{"compound": "spinel cadmium indium sulfide", "method": "PBE", "lowest zone-centre optic mode frequency (negative when imaginary) [cm⁻¹]": 51.25, "linear birefringence (e-ray index minus o-ray index)": 0.000}
{"compound": "YSc2N3", "space_group": "No. 12", "system": "+2% isotropic strain within the (100) plane", "method": "r2SCAN", "d_max from N to its first coordination shell [angstrom]": 2.432, "strain perpendicular to the (100) plane [%]": -0.896}
{"compound": "zincblende cuprous bromide", "system": "+3% isotropic strain within the (001) plane", "method": "rev-vdW-DF2", "computed band gap [eV]": 0.16, "experiment": "unstrained CuBr (F-43m): band gap = 3.07 eV"}
{"compound": "Ba2InNbO6", "space_group": "P4/mmm", "system": "+3% biaxial strain in the (001) plane, other dimensions held", "method": "PBEsol", "remark": "doubtful", "CBM effective mass [m_0]": 0.47}
{"compound": "MoSSe", "system": "sheet", "method": "HSE06", "remark": "doubtful", "valence band maximum below the vacuum level [eV]": 5.69}
{"compound": "Sr3Hg3As2P", "space_group": "No. 174", "method": "PBE+SOC", "remark": "doubtful: it includes the strain energy of another functional's geometry", "formation enthalpy [eV per atom]": -0.79}
{"compound": "MgSnZnO3", "space_group": "No. 156", "method": "SevenNet-0 (machine-learned potential)", "remark": "without LO-TO splitting", "ω_max(Γ) [cm⁻¹]": 510}
{"compound": "InGaAsSb", "space_group": "No. 25", "method": "PBE+D4", "formation enthalpy [eV per atom]": -0.12}
{"compound": "Ta2W3MoN6", "space_group": "P3m1", "system": "+1% biaxial strain in the (11-20) plane", "method": "PBE", "unit cell dimension a [angstrom]": 3.027, "c [angstrom]": 19.01, "mass density [g cm⁻³]": 12.18, "mean nearest-neighbour (NN) spacing [angstrom]": 1.996, "shortest center-to-vertex distance in the W coordination polyhedron [angstrom]": 1.973, "d_max from W to its first coordination shell [angstrom]": 2.114}
{"compound": "RuRh", "space_group": "No. 221", "method": "LDA", "electronic density of states near the Fermi level (within about 0.2 eV) [states/eV per atom]": 2.193, "average electron speed at the Fermi level [10⁵ m/s]": 2.806, "maximum local spin moment [Bohr magnetons]": 0.000}
{"compound": "SrPbZr2O6", "space_group": "No. 107", "method": "MACE-MPA-0 (machine-learned potential)", "remark": "without LO-TO splitting", "ω_max(Γ) [cm⁻¹]": 780}
{"compound": "SbGaN2", "space_group": "No. 156", "method": "PBEsol", "mass density [g cm⁻³]": 5.767, "mean nearest-neighbour (NN) spacing [angstrom]": 2.019, "unit cell dimension a [angstrom]": 3.232, "c [angstrom]": 6.988, "average Sb-site bond length (4 nearest neighbors) [angstrom]": 2.424}
{"compound": "beta-yttrium pyrosilicate", "space_group": "No. 12", "system": "-0.8% isotropic strain within the (100) plane", "method": "MACE-MPA-0+D3(BJ) (machine-learned potential)", "volume [Å^3/atom]": 13.1, "experiment": "unstrained Y2Si2O7 (C2/m): volume = 12.92 Å³/atom (280 K, diffraction)"}
{"compound": "zinc hexafluorostannate", "space_group": "No. 6", "method": "PBE+D3(BJ)", "shortest center-to-vertex distance in the Sn coordination polyhedron [angstrom]": 1.967, "d_max from Sn to its first coordination shell [angstrom]": 2.117}
{"compound": "Sn3PtS6Se2", "space_group": "No. 8", "system": "external pressure of 1 GPa", "method": "PET-MAD-S 1.6+D3(BJ) (machine-learned potential)", "volume [Å^3/atom]": 21.9}
{"compound": "PbTi2SnO6", "space_group": "No. 123", "method": "r2SCAN", "remark": "doubtful", "CBM effective mass [m_0]": 0.72}
{"compound": "SnWO5", "space_group": "Pm", "system": "-1% biaxial strain in the (001) plane", "method": "PBE", "CBM effective mass [m_0]": 0.52}
{"compound": "FeCoNi2", "space_group": "No. 166", "system": "-0.5% isotropic strain within the (0001) plane", "method": "LDA (VWN)", "magnetization M [μB/atom]": 1.28}
{"compound": "InGa2Al2P5", "space_group": "R3m", "system": "+3% biaxial strain in the (11-20) plane, other dimensions held", "method": "PBEsol", "CBM effective mass [m_0]": 0.10}
{"compound": "Sr2HfRuO6", "space_group": "No. 127", "system": "+2% isotropic strain within the (001) plane", "method": "r2SCAN", "volume [Å^3/atom]": 13.1}
{"compound": "beta-copper mercury iodide", "method": "HSE06", "computed band gap [eV]": 1.70, "experiment": "Cu2HgI4 (I-42m): band gap = 1.96 eV (film, optical measurement)"}
{"compound": "CHf2O6", "space_group": "No. 21", "method": "PBEsol", "lowest zone-centre optic mode frequency (negative when imaginary) [cm⁻¹]": -46.21, "mean clamped-ion dielectric constant": 2.908, "long-wavelength index of refraction (isotropic average)": 1.705}
{"compound": "Hf2ZrSiO8", "space_group": "No. 160", "method": "PBE", "formation enthalpy [eV per atom]": -2.87}
{"compound": "4H-silicon carbide", "system": "initial symmetry P63mc, configuration 1", "method": "GW (G0W0 from PBE)", "computed direct gap Eg,dir [eV]": 4.314, "experiment": "SiC (3C, F-43m): smallest direct gap = 6.0 eV (298 K)"}
{"compound": "ordered AlSb0.25As0.75", "space_group": "No. 215", "method": "PBE", "remark": "doubtful", "mean clamped-ion dielectric constant": 10.56}
{"compound": "PbV3O8", "space_group": "Cmmm", "method": "PBEsol", "formation enthalpy [eV per atom]": -2.01}
{"compound": "CdSiSe2", "space_group": "No. 187", "method": "LDA", "Voigt–Reuss–Hill shear modulus [GPa]": 14.03, "isotropic Young's modulus in the Voigt–Reuss–Hill (VRH) scheme [GPa]": 38.82, "elastic stiffness coefficient c11 [GPa]": 70.36, "elastic stiffness coefficient c12 [GPa]": 58.40, "elastic stiffness coefficient c13 [GPa]": 31.03, "elastic stiffness coefficient c33 [GPa]": 117.3}
{"compound": "α-quartz silicon dioxide", "space_group": "No. 152", "method": "PET-OMat-S (machine-learned potential)", "volume [Å^3/atom]": 13.3, "experiment": "volume = 12.58 Å³/atom (298 K, diffraction)"}
{"compound": "As2Se3", "space_group": "C2/m", "method": "PBE+D3(BJ)", "computed band gap [eV]": 0.48, "experiment": "As2Se3 (amorphous): optical gap = 1.8 eV (300 K, optical absorption)"}
{"compound": "KCu7O4", "space_group": "No. 12", "method": "PBE", "mass density [g cm⁻³]": 5.005, "mean nearest-neighbour (NN) spacing [angstrom]": 1.924, "unit cell dimension a [angstrom]": 6.478, "unit cell dimension b [angstrom]": 6.181, "c [angstrom]": 9.163, "average K-site bond length (2 nearest neighbors) [angstrom]": 2.569}
{"compound": "ordered Sc0.5In0.5N", "space_group": "No. 156", "method": "PBE", "computed band gap [eV]": 1.42}
{"compound": "VNbO4", "space_group": "No. 65", "system": "-4.5% axial strain along [100] at fixed cross-section", "method": "PBEsol", "electronic density of states near the Fermi level (within about 0.2 eV) [states/eV per atom]": 0.658, "DOS spin polarization near EF [%]": 84.25, "maximum local spin moment [Bohr magnetons]": 1.471, "E_strain [meV per atom]": 40.15, "uniaxial stress (+ tensile, − compressive) [GPa]": -26.12}